Computed values

When rhombohedral AsLi2NbO6 (space group R3) is calculated with PBE (remark: doubtful), the harmonic average of the effective mass of holes over crystal directions is 3.263 mₑ.
When monoclinic AgAlSSe (space group Cc) ((010) in-plane biaxial strain of -0.75%) is calculated with HSE06@PBE, the computed min. direct gap is 2.549 eV.
We ran PET-OMAD-S (machine-learned potential) on rhombohedral CdGaOs2Zn4 (space group R-3m) and found that its enthalpy of formation is 0.32 eV per atom.
We ran PET-OMat-S (machine-learned potential) on trigonal BIn2N3 (space group P3m1) and found that its lowest zone-centre optic mode frequency (negative when imaginary) is -250.0 cm-1.
When hexagonal As2MoNb (space group P-6m2) (shear strain of +3.6% between the [1-100] and [11-20] directions) is calculated with PBE+SOC, the average DOS within approximately ±0.2 eV of the Fermi level is 0.708 states/eV per atom.
When trigonal Ga3InSSe3 (space group P3m1) ((0001) in-plane biaxial strain of -1%) is calculated with LDA, the harmonic average of the effective mass of holes over crystal directions is 0.254 mₑ.
Experimentally, unstrained Ag2S (P21/c) has a volume of 18.93 Å³/atom (diffraction). When Ag2S (space group Cmcm) (-2.4% biaxial strain in the (100) plane) is calculated with PBE, the V/N is 20.3 Å³ per atom.
We ran PET-MAD-S 1.6 (machine-learned potential) on rhombohedral Be2S4SeZn3 (space group R3m) (under uniaxial strain of +2.4% in the [11-20] direction) and found that its V/N is 18.3 Å³ per atom.
When orthorhombic IrO4W (space group Pmmm) is calculated with vdW-DF-cx, the average DOS within approximately ±0.4 eV of the Fermi level is 0.473 states/eV per atom.
We ran r2SCAN on orthorhombic NbSi4Ti (space group Amm2) (remark: doubtful: it includes the strain energy of another functional's geometry) and found that its enthalpy of formation is -0.47 eV per atom.
We ran rev-vdW-DF2 on orthorhombic GeSnTe4 (space group Cmc2_1) and found that its average DOS within approximately ±0.4 eV of the Fermi level is 0.450 states/eV per atom.
We ran PBEsol on hexagonal Ag3Ga2Li3 (space group P-6m2) and found that its volumetric mass density is 6.453 g/cc, its average nearest-neighbor distance is 2.772 Å, its lattice parameter a is 5.666 Å, its c-axis lattice parameter is 4.479 Å and its average Li-site bond length (12 nearest neighbors) is 2.803 Å.
As measured, SiO2 (P6222) has a volume of 13.23 Å³/atom (diffraction). When high quartz (silicon(IV) oxide) is calculated with PET-OMat-S (machine-learned potential), the V/N is 14.0 Å³ per atom.
Measurements on MoB2 (P6/mmm) find a volume of 8.27 Å³/atom (diffraction). We ran PBEsol on MoB2 (space group P63/mmc) and found that its V/N is 9.0 Å³ per atom.
We ran r2SCAN on cubic double perovskite strontium magnesium tungstate and found that its volumetric mass density is 6.406 g/cc, its average nearest-neighbor distance is 2.109 Å, its lattice parameter a is 7.921 Å and its average Sr-site bond length (12 nearest neighbors) is 2.801 Å.
When unstrained KF (Fm-3m) is measured, the band gap is 10.5 eV. We ran HSE06 on carobbiite (potassium fluoride) (under uniaxial strain of -2% in the [001] direction) and found that its computed min. direct gap is 8.316 eV.
We ran MACE-MPA-0+D3(BJ) (machine-learned potential) on tetragonal AlGa2N3 (space group I-4m2) and found that its V/N is 11.1 Å³ per atom.
When monoclinic N6Nb4TiZr (space group C2) is calculated with PET-OMAD-S (machine-learned potential), the enthalpy of formation is -1.45 eV per atom.
Experiment gives RbBr (Fm-3m) a highest zone-centre phonon of 88 cm⁻¹ (film, far-infrared transmission). When B2 rubidium bromide is calculated with r2SCAN (remark: without LO-TO splitting), the top zone-centre optical mode is 80 cm-1.
We ran r2SCAN on O3-type NaO2Ru and found that its computed bandgap is 0.00 eV.
We ran LDA on orthorhombic Ga4NSb3 (space group Amm2) and found that its average DOS within approximately ±0.2 eV of the Fermi level is 0.279 states/eV per atom.
We ran WC on monoclinic CGe2O6 (space group C2) (shear strain of +1.5% between the [010] and [100] directions) and found that its electron effective mass is 0.56 mₑ.
When tetragonal Nb2O6PbSr (space group P4/mmm) is calculated with PBE, the V/N is 13.5 Å³ per atom.
When monoclinic Al6Se7 (space group P2_1/m) is calculated with PBEsol, the V/N is 20.6 Å³ per atom.
We ran Stillinger-Weber (force field) on orthorhombic CdSe2Zn (space group Pmc2_1) (same cell size and shape as CdZnS2) and found that its bulk modulus K is 99 GPa.
We ran SevenNet-0 (machine-learned potential) on Mg3CdN (space group Pm-3m) and found that its lowest zone-centre optic mode frequency (negative when imaginary) is 97.33 cm-1.
When tetragonal Cu4Ni3 (space group I4/mmm) (at p = 12 GPa) is calculated with r2SCAN, the average DOS within approximately ±0.2 eV of the Fermi level is 0.726 states/eV per atom, the spin polarisation near the Fermi level is -41.88 % and the largest local spin magnetic moment μ_spin is 0.522 μ_B.
As measured, unstrained Lu2CdS4 (Fd-3m) has a band gap of 2.5 eV (powder, 300 K, optical). We ran HSE06@PBE on Lu2CdS4 (space group Fd-3m) (+1.6% biaxial strain in the (001) plane) and found that its computed min. direct gap is 2.138 eV.
We ran PBE on monoclinic CCoPd4 (space group P2_1/c) and found that its enthalpy of formation is 0.17 eV per atom.
When CdI2-type hafnium(IV) selenide is calculated with CHGNet 0.3.0+D3(BJ) (machine-learned potential) (remark: without LO-TO splitting), the top zone-centre optical mode is 213 cm-1.
When orthorhombic AsGaInN (space group Pmm2) is calculated with PBE, the lowest zone-centre optic mode frequency (negative when imaginary) is 78.76 cm-1.
We ran PBEsol on Nb6BiSb (space group Pm-3) and found that its lattice parameter a is 5.267 Å, its volumetric mass density is 10.10 g/cc, its average nearest-neighbor distance is 2.689 Å, its minimum distance from Bi to its nearest neighbors is 2.951 Å and its longest center-to-vertex distance in the Bi coordination polyhedron is 2.951 Å.